formula; symmetry; observed; functional; V/N [Å³ per atom]
YV₃₁C₃₁H; #12; -; r2SCAN meta-GGA; 9.1
ordered BSe₀.₅S₀.₅; #10; -; HSE06+D3; 14.3
Cu₂GaAlTe₄; #31; -; r2SCAN meta-GGA; 27.4
Zn₂BeTe₃; #36; -; r2SCAN+rVV10; 26.1
TiTa(PO₄)₃; #161; -; r2SCANh; 13.8
6H-carborundum; #186; volume 10.36 Å³/atom (6-layer polytype, diffraction); HSE06+D3; 10.1
La₂O₃ (lanthanum sesquioxide); #115; La2O3 (Ia-3): volume 18.62 Å³/atom (diffraction); r2SCAN meta-GGA; 18.7
Ga₂AlN₃; #119; -; r2SCAN+rVV10; 11.0
Cu₃NiTe₈; #164; -; r2SCAN+rVV10; 23.0
Cu₃NbO₄; #121; -; r2SCAN meta-GGA; 12.3
Cs₄PbSnGe₂; #82; -; r2SCAN+rVV10; 41.5
RaHfS3; Pnma; -; r2SCAN+rVV10; 25.1